{"formula": "HfSnTe4", "sg": "I-4", "case": "-1.2% biaxial strain in the (001) plane", "xc": "DFT (PBE)", "remark": "doubtful: the gap is so narrow that the bands may be inverted", "hole effective mass (harmonic mean over directions) [m_0]": 0.478}
{"formula": "InGaZnO4", "sg": "R3m", "case": "+2.4% uniaxial strain along [11-20]", "xc": "DFT (PBE)", "E(ε) − E(0) [meV atom⁻¹]": 2.976, "uniaxial stress (tension positive) [GPa]": 3.334}
{"formula": "orthorhombic WMo₃S₈", "sg": "Pmm2", "xc": "DFT (PBE)", "remark": "doubtful: it includes the strain energy of another functional's geometry", "heat of formation [eV atom⁻¹]": -0.86}
{"formula": "BiCl3", "sg": "P63/m", "xc": "r2SCAN meta-GGA", "cell volume per atom [Å³/atom]": 26.4, "lab value": "BiCl3 (Pna21): volume 27.58 Å³/atom (diffraction)"}
{"formula": "trigonal VSiCSn", "sg": "P3m1", "xc": "SevenNet-l3i5 (machine-learned potential)", "lowest optical phonon frequency at Γ (imaginary shown as negative) [cm⁻¹]": 63.03}
{"formula": "cubic perovskite CsCdF₃", "xc": "PET-MAD-S 1.6 (machine-learned potential)", "cell volume per atom [Å³/atom]": 17.9}
{"formula": "orthorhombic CaEuHg", "sg": "Pnma", "xc": "PBE+U", "cell volume per atom [Å³/atom]": 34.4}
{"formula": "tetragonal Ir₂Pd", "sg": "I4/mmm", "case": "-4.5% strain applied along the [001] axis", "xc": "SCAN", "cell volume per atom [Å³/atom]": 13.8}